Within revPBE, WZ aluminum arsenide (remark: without LO-TO splitting) is found to have a highest optical phonon frequency at Γ of 348 1/cm. Experimentally, AlAs (zinc blende, F-43m) has a highest zone-centre phonon of 363 cm⁻¹ (Raman).
Si2GeSn in P3m1 ([1-100] axis strained uniaxially by -2.25%) was studied in GFN1-xTB (tight binding) (remark: without LO-TO splitting), where its highest optical phonon frequency at Γ equals 449 1/cm.